| crystal | symmetry | case | functional | remark | result | experiment |
|---|---|---|---|---|---|---|
| Cu₃Pd₄Ge | No. 139 | (100) face | r²SCAN | - | adsorption energy of whole CO2 in r2SCAN -0.13 eV | - |
| Ti₂Ca₅N₆ | No. 15 | (112̄) face | r²SCAN | - | surface energy 1.09 J/m² | - |
| Ti₃MnSr₄O₁₂ | No. 229 | - | r²SCAN | - | shear modulus 125 GPa; Young's modulus 307 GPa | - |
| WRh3 | P63/mmc | (20-21) surface | r²SCAN | - | work function 4.94 eV | - |
| SnTiCa₂O₆ | No. 14 | - | the study of doping limits (r2SCAN, against HSE06's band edges) | - | p-type doping limit above the valence-band top 1.55 eV; n-type doping limit below the conduction-band bottom 0.06 eV | - |
| IrNi₂ | No. 71 | - | r2SCAN+rVV10 | - | energy of formation 0.03 eV per atom | - |
| BiIn2S4 | P4/nnc | - | r²SCAN | - | bulk modulus 19 GPa | - |
| InCu₂BSe₄ | No. 82 | - | HSE | - | energy of the cheapest swap of two unlike atoms 0.77 eV | - |
| Sn₄Cu₈Sr₃ | No. 186 | - | RPBE | −0.96 eV and −1.35 eV on other faces | adsorption energy of O by RPBE -1.57 eV | - |
| BeCd₃Se₄ | No. 121 | - | HSE | - | calculated least direct gap 2.02 eV; calculated band gap with spin-orbit coupling 1.88 eV; density 5.42 g/cm³; energy above competing phases 29 meV/atom | - |
| ZrTa3N6 | Ia-3 | - | r²SCAN | - | shear modulus 108 GPa; Young's modulus 287 GPa | - |
| YCa₈ | No. 139 | - | r2SCAN+rVV10 | - | volume 41.3 Å³ per atom | - |
| Mn₂BaO₄ | No. 57 | - | r2SCAN+rVV10 | - | calculated band gap 2.30 eV | - |
| In₂Ba₃O₆ | No. 139 | - | a fit to the RPA's screening (on r2SCAN's bands) | - | inverse range of the screening 1.35 Å⁻¹ | - |
| L12 Fe3Ga | Pm-3m | (111) surface | RPBE | - | adsorption energy of N by RPBE -0.45 eV | - |
| Al₃U | No. 221 | spin polarisation off | r²SCAN | - | volume 18.8 Å³ per atom | Al3U (Pm-3m): volume 19.23 Å³/atom (diffraction) |
| AlV₂C MAX phase | No. 194 | (101̄0) face | the study of adsorption in HSE06+D4 (starting from r2SCAN's structures) | - | adsorption energy of H by HSE06+D4 -0.62 eV | - |
| Al₂Fe₃Tc | No. 65 | - | r²SCAN | - | net moment 0.00 μB per atom | - |
| OsCoY | No. 74 | - | r²SCAN | - | shear modulus 57 GPa; Young's modulus 152 GPa | - |
| In24SnSi23O72 | P312 | - | r²SCAN | - | net moment 0.00 μB per atom | - |
| D019 InTi₃ | No. 194 | - | r²SCAN | - | shear modulus 49 GPa; Young's modulus 130 GPa | - |
| SnTlS₃ | No. 2 | - | r2SCAN+rVV10 | - | density 5.36 g/cm³; energy above competing phases 30 meV/atom; cohesive energy 3.45 eV/atom | - |
| Pd₃GdAs₂ | No. 12 | - | r²SCAN | - | volume 17.9 Å³ per atom | - |
| RuCoSrO₅ | No. 14 | - | HSE | - | calculated least direct gap 1.80 eV | - |